DFT results

Compound; Symmetry; System; Method; Cell volume per atom [Å^3/atom]; measured
GeSi3; P-4m2; uniaxial strain ∥ [100]: +0.8%; PET-MAD-S 1.6 (machine-learned potential); 21; -
ZnCdSe2; P3m1; 1 + 1 superlattice; PET-OMAD-S+D3(BJ) (machine-learned potential); 24; -
AgCuAl6; Fm-3m; -; EAM (force field); 16; -
MgRh2ZnGa2; P-3m1; -; LDA; 14; -
InGaSTe2; Cc; ε_biax = -1% in the (001) plane; PET-OMat-S (machine-learned potential); 32; -
Na2Pt3Se4; Fmmm; -; HSE06; 24; -
S; Cmme; at p = 1.5 GPa; LDA; 20; S (Fddd) at ambient pressure: volume = 25.76 Å³/atom (298 K, diffraction)
TiTaS; P4/nmm; -; r²SCAN+D3(BJ)-ATM; 17; -
BiScSb2S6; R3m; -; SevenNet-l3i5+D3(BJ) (machine-learned potential); 23; -
SbB3P2As2; P3m1; -; GFN1-xTB (tight binding); 14; -
CuAgHgSnS4; I-4; -; vdW-DF3-opt1; 23; -
Sr3TaN3; Cmcm; -; r2SCAN; 20; -
Hg3ZnS2Te2; Amm2; -; PET-MAD-S 1.6+D3(BJ) (machine-learned potential); 28; -
Cs4Br3I; Cmmm; -; PET-OMAD-S (machine-learned potential); 49; -
SrAgO2; C2/m; -; r2SCAN; 15; -
AuGaTe2; I-42d; -; r2SCAN; 30; -
stannite Cu2ZnGeSe4; -; -; mBEEF; 22; volume = 21.73 Å³/atom (diffraction)
Rb2PtS2; Immm; -; r²SCAN+SOC; 26; volume = 26.33 Å³/atom (diffraction)
HfSi2C3; P3m1; -; HSE06; 12; -
Rb2TlInO4; P2/m; ε_biax = +2% in the (010) plane; PBEsol; 16; -
TiO; P-62m; -2.4% biaxial strain in the (10-10) plane; PBEsol; 10; unstrained TiO (Fm-3m): volume = 9.89 Å³/atom (diffraction)
SiSn; P-6m2; -; r²SCAN+D3(BJ); 27; -
Mg2STe; P3m1; at p = 4 GPa; PET-OMAD-S (machine-learned potential); 25; -
L12 TaRh3; -; uniaxial strain ∥ [110]: -3.6%; PBEsol+SOC; 14; unstrained TaRh3 (Pm-3m): volume = 14.38 Å³/atom (diffraction)